Computed values

According to r²SCAN, CrTaO4 (I41md) has a V/N of 10.9 Å³/atom.

At the r²SCAN level, MoSn<sub>2</sub> (P6<sub>2</sub>22) shows a spin polarization of the current (negative for minority spin) of 0.00 %, a minimum directional plasma frequency of 1.57 eV, a largest principal value of the plasma frequency tensor of 2.78 eV, a ρλ product of 30.0 10⁻¹⁶ Ω m², a ρ<sub>0λ</sub> along the optimal transport axis of 23.7 10⁻¹⁶ Ω m² and a resistivity × electron MFP, worst axis of 63.3 10⁻¹⁶ Ω m².

At the r²SCAN level, the (310) surface of Pd6Si (Cmcm) shows a vacuum work function of 4.96 eV.

According to r²SCAN, Rh<sub>4</sub>GeSb<sub>3</sub> (Pm) has an E<sub>f</sub> of -0.54 eV per atom.

At the HSE level, Sc3VO6 (R-3) shows a computed minimum direct energy gap of 2.94 eV.

According to r²SCAN, wurtzite-stannite Cu2CdGeS4 (Pmn21) has a static relative permittivity of 10.3.

At the strained cells' stresses (r²SCAN) level, ScInO3 (P63cm) shows a longitudinal modulus M passed to AMSET of 245 GPa.

According to DD-r²SCANH with spin-orbit coupling, Ga<sub>4</sub>AsP<sub>3</sub> (Amm2) has a computed bandgap of 2.07 eV. In experiments on GaP0.75As0.25 (alloy, F-43m), the band gap is 2.12 eV (300 K, indirect, single-crystal epitaxial film, optical measurement).

According to r²SCAN, La3S4 (I-43d) has a ρ<sub>ph</sub>(300 K) along the best-conducting direction (r2SCAN, SOC-corrected where applicable) of 356.55 micro-ohm cm.

According to r²SCAN, a (10-12) slab of SrCe<sub>2</sub>N<sub>3</sub> (P6<sub>3</sub>/mmc) has a vacuum work function of 2.33 eV.

According to r²SCAN+rVV10, BaAu<sub>2</sub>SiS<sub>4</sub> (I222) has a density of 5.95 g/cm3 and a cohesive energy E<sub>c</sub> of 4.35 eV per atom.

According to r²SCAN+rVV10, CaBi<sub>2</sub>Te<sub>4</sub> (R-3m) has a r2SCAN-BTE phonon thermal conductivity at 300 K, maximised over all directions of 2.77 W/(m·K).

According to r²SCAN, Pt2ZrSn (Fm-3m) has a density of 13.63 g/cm3, a ΔE vs. competing phases of 239 meV atom⁻¹, a cohesive energy E<sub>c</sub> of 5.89 eV per atom and a DOS at E<sub>F</sub> of 0.48 per eV per atom.

According to r²SCAN+rVV10, Cs3KHg2F9 (P-3m1) (remark: the magnetic order is undecided) has a net magnetic moment μ of 0.07 μ_B/atom.

At the an optimally tuned hybrid (PBE-based) level, Sr<sub>3</sub>AlAs<sub>3</sub> (Cmce) shows a tuned fraction of short-range exact exchange of 31.1 % and a Wannier function spread (tuning orbital) of 3.60 Å².

According to r²SCAN, AuInSe<sub>2</sub> (Cc) has a bulk modulus B of 20 GPa.

At the r²SCAN level, TiSn(BO3)2 (R-3) shows a bulk modulus B of 121 GPa.

According to r²SCAN, CaMn<sub>2</sub>Ge<sub>2</sub> (I4/mmm) has a TD-DFT optical penetration depth δ<sub>p</sub> at λ = 30.4 nm of 28.6 nm, a TD-DFT optical penetration depth δ<sub>p</sub> at λ = 58.4 nm of 36.0 nm, a 30.4 nm reflectivity calculated with time-dependent DFT of 0.51 % and a 58.4 nm reflectivity calculated with time-dependent DFT of 2 %.

At the r²SCAN level, Y<sub>2</sub>FeCo<sub>2</sub> (Immm) shows an E<sub>f</sub> of -0.08 eV per atom.

According to r²SCAN, Dy<sub>6</sub>Ni<sub>2</sub>Ga (Immm) has a bulk modulus B of 62 GPa.

According to r²SCAN, LaTaN<sub>3</sub> (P2<sub>1</sub>/c) has an E<sub>f</sub> of -1.37 eV per atom.

According to r²SCAN+rVV10, RbV<sub>3</sub>O<sub>8</sub> (P2<sub>1</sub>/m) has a V/N of 13.3 Å³/atom.

According to r²SCAN+rVV10, the (110) surface of Mg3HgO4 (Pm-3m) has a specific surface energy of 0.72 J/m^2.

According to HSE, GaAl<sub>2</sub>N<sub>3</sub> (Cm) has a computed minimum direct energy gap of 4.68 eV. In experiments on GaAl2N3 (alloy, P63mc), the band gap is 4.87 eV (film, optical transmittance and reflectance).

According to r²SCAN, Ni<sub>6</sub>ZnSn (P-6m2) has a shear modulus G of 75 GPa and a Young's modulus of elasticity of 198 GPa.

According to r²SCAN, Pt<sub>2</sub>In<sub>3</sub> (P-3m1) has a density of 12.13 g/cm3, a ΔE vs. competing phases of 14 meV atom⁻¹, a cohesive energy E<sub>c</sub> of 4.31 eV per atom and a DOS at E<sub>F</sub> of 0.20 per eV per atom.

According to phonons at Γ and the response to a field (r²SCAN+rVV10), In<sub>4</sub>Se<sub>3</sub>S (Cm) (temperature: 300, bands: hse06, carriers: electrons, doping: 19) has a relative permittivity ε<sub>r</sub> (static, AMSET input) of 9.4 and a ħω_po of 29 meV.

According to the Boltzmann equation for a metal (on r²SCAN's electron-phonon coupling, with PBEsol's spin-orbit correction), Ti<sub>3</sub>W<sub>2</sub>MoB<sub>4</sub> (Amm2) has an electronic mean free path ℓ at T = 300 K from r²SCAN, with any spin–orbit coupling correction included of 10.2 nm, a phonon-limited electrical resistivity at 300 K of 16.14 micro-ohm cm, a r2SCAN resistivity of a square wire of width 8 nm at 300 K, including any spin-orbit correction of 16.8 micro-ohm cm, a τ<sub>Drude</sub> (300 K, r2SCAN, SOC-corrected where applicable) of 20.4 fs, a resistivity anisotropy ρ<sub>max</sub>/ρ<sub>min</sub> (r2SCAN, with any spin-orbit correction) of 2.65 and a ρ<sub>ph</sub>(300 K) along the best-conducting direction (r2SCAN, SOC-corrected where applicable) of 9.50 micro-ohm cm.

According to a model fitted to full electron-phonon transport (PBEsol, on bands fitted to HSE06's, with spin-orbit coupling), Sr2SnSe2S2 (Ama2) has a peak directionally averaged thermoelectric power factor for holes, predicted by a model fit to full matrix elements of 3.8 μW/(cm K²) and a peak directionally averaged thermoelectric power factor for electrons, predicted by a model fit to full matrix elements of 2.3 μW/(cm K²).

According to derived from AMSET without the carriers' screening of phonons (r²SCAN's bands fitted to HSE06's, with spin-orbit coupling), and from the phonons' Boltzmann equation (r²SCAN), ZnGa2S4 (P-42m) has a maximum n-type thermoelectric figure of merit at 600 K (κ<sub>L</sub> scaled from 300 K) of 0.028.

According to r²SCAN, Ca<sub>3</sub>PbSe<sub>4</sub> (Pmmm) has an a-axis lattice thermal conductivity at 300 K (r2SCAN, phonon BTE) of 3.76 W/(m·K), a b-axis κ<sub>l</sub> at T = 300 K obtained by solving the BTE with the r²SCAN functional of 4.74 W/(m·K), a r2SCAN BTE lattice thermal conductivity along c at 300 K of 3.22 W/(m·K), a MFP below which phonons contribute 50% of κ<sub>lat</sub> at 300 K (r²SCAN, BTE) of 28.3 nm, a r2SCAN-BTE orientationally averaged lattice thermal conductivity at 300 K in the isotopically pure limit of 3.99 W/(m·K) and a four-phonon contribution to the total scattering rate of heat-carrying phonons at 300 K (BTE, r2SCAN) of 12.0 %.

According to at 0 K, r²SCAN, CdZnS<sub>2</sub> (P-4m2) has a largest linear electro-optic coefficient at constant strain of 2.99 pm/V, a maximum clamped electro-optic figure of merit n³r/ε (ε along the field) of 4.28 pm/V and a maximum n³r (clamped) of 38.5 pm/V.